DFT results

| compound | space group | system | theory | remark | result | expt. |
|---|---|---|---|---|---|---|
| Mg2HgZnS4 | P3m1 | at 4 GPa | OFR2 | - | volume per atom 21 Å3/atom | - |
| CsKIn2O2 | Cm | - | r2SCAN meta-GGA | - | volume per atom 26 Å3/atom | - |
| Al5P4Sb | Imm2 | - | rev-vdW-DF2 | - | electron band mass 0.32 m0 | - |
| Bi4Se3O4 | Amm2 | -3.6% biaxial strain in the (010) plane, other dimensions held | HSE06 hybrid DFT | - | ⟨d_NN⟩ 2.370 angstrom; shortest O nearest-neighbour distance 2.231 angstrom; maximum first-shell bond length around oxygen 2.359 angstrom | - |
| MgNi2Al | Fm-3m | - | DFT-LDA | - | elastic modulus C44 103.6 GPa; Poisson's ratio (Hill) 0.317; longitudinal acoustic velocity (polycrystalline average) 6.279 km s⁻¹; polycrystalline transverse sound velocity 3.248 km s⁻¹; Debye temperature Θ_D from the average sound velocity 471.2 K | - |
| WRu3N4 | Cmm2 | - | HSE06 hybrid DFT | - | volume per atom 11 Å3/atom | - |
| delafossite PdCoO2 | - | +3.6% shear strain between [11-20] and [1-100] | r2SCAN meta-GGA | - | electrical resistivity at 300 K 5 μΩ cm | unstrained PdCoO2 (R-3m): resistivity = 3.05 μΩ cm (in the basal plane, 295 K, ion-beam-patterned bars) |
| AgCuIn | I4mm | -4.5% biaxial strain in the (100) plane | DFT (PBEsol) | without LO-TO splitting | highest Γ-point phonon frequency 177 cm-1 | - |
| 3R graphite (carbon) | - | - | r²SCAN+rVV10 | - | volume per atom 9 Å3/atom | volume = 8.74 Å³/atom (diffraction) |
| CaNiRuGe2 | I-4m2 | - | HSE12 | - | density of states N(E) averaged over approximately E_F ± 0.2 eV 0.218 states/eV per atom | - |
| WC-type niobium nitride | P-6m2 | -3% uniaxial strain along [11-20] | HSE06 hybrid DFT | - | minimum optical phonon frequency ω_min at the Γ point (imaginary modes negative) 544.6 cm-1 | - |
| V6CO2 | P-31m | - | HSE06 hybrid DFT | - | computed E_gap 0.0 eV | - |
| cubic barium zirconate | Pm-3m | - | GLLB-SC | - | computed minimum direct band gap 6.346 eV | smallest direct gap = 5.3 eV (cubic perovskite, Gamma-Gamma) |
| Ga3BP4 | Amm2 | - | DFT-LDA | doubtful | electron band mass 0.36 m0 | - |
| CaO2 | Cmcm | -1.5% biaxial strain in the (001) plane | HSE06 hybrid DFT | - | computed minimum direct band gap 5.161 eV; energy relative to the unstrained structure 3.752 meV atom⁻¹; ⟨σ_∥⟩ (tension positive) -2.533 GPa | - |
| dimolybdenum nitride (Mo2N) | P63/mmc | - | HSEsol | - | volume per atom 12 Å3/atom | Mo2N (I41/amd): volume = 11.76 Å³/atom (diffraction) |
| ScAlSi | I41md | - | r2SCAN meta-GGA | - | volume per atom 18 Å3/atom | - |
| SrAg5 | P6/mmm | - | optB88-vdW | - | volume per atom 22 Å3/atom | volume = 21.29 Å³/atom (diffraction) |
| VSe2 | P63/mmc | on the lattice of VS2 | rVV10 | - | magnetization M 0.3 μB per atom | - |
| Zn4SSeTe2 | I-42m | - | Stillinger-Weber (force field) | - | modulus of rigidity (Hill average) 32.88 GPa; VRH-averaged elastic modulus E 87.02 GPa; elastic modulus C11 121.9 GPa; elastic modulus C12 73.36 GPa; elastic modulus C13 62.68 GPa; elastic modulus C33 103.7 GPa | - |
| Cu2CdTiS4 | I-42m | - | DFT (PBEsol) | - | formation enthalpy -0.7 eV atom⁻¹ | - |
| LiScAuAl | F-43m | - | HSE06 hybrid DFT | - | computed minimum direct band gap 1.496 eV | - |
| KRbZnSe2 | Ima2 | - | DFT-LDA | - | E_mix (ref. K2ZnSe2 and Rb2ZnSe2, both Ibam) 4.698 meV atom⁻¹ | - |
| NiZn2Al6 | P-62m | - | HISS | - | density of states N(E) averaged over approximately E_F ± 0.2 eV 0.232 states/eV per atom | - |
| WRuCoCu | Pmmm | - | PET-OMat-S (machine-learned potential) | - | modulus of rigidity (Hill average) 101.1 GPa; VRH-averaged elastic modulus E 266.4 GPa; Poisson's ratio (Hill) 0.317; longitudinal acoustic velocity (polycrystalline average) 5.386 km s⁻¹; polycrystalline transverse sound velocity 2.789 km s⁻¹; Debye temperature Θ_D from the average sound velocity 395.2 K | - |
| Al5P3As2 | I-4m2 | - | PBEsol+D3(BJ) | doubtful | electron band mass 0.37 m0 | - |
| 3R-niobium diselenide | - | - | r²SCAN+D3(BJ) | without LO-TO splitting | highest Γ-point phonon frequency 284 cm-1 | - |
| Ta2Hf3VC3 | P3m1 | - | HSE06 hybrid DFT | - | volume per atom 14 Å3/atom | - |
| TiV2Ru | F-43m | at 3 GPa | HISS | - | computed E_gap 0.0 eV | - |
| NbSe2Br2 | P-1 | - | HSE06+D3(BJ) | - | computed minimum direct band gap 1.865 eV | - |
| Au2AgAl | P4/mmm | - | WC | doubtful | mean magnitude of the group velocity on the Fermi surface 9.707 10⁵ m/s | - |
| Zr4RuCu | P4/mmm | - | r2SCAN meta-GGA | - | c-axis resistivity–mean free path product 32.74 10⁻¹⁶ Ω m² | - |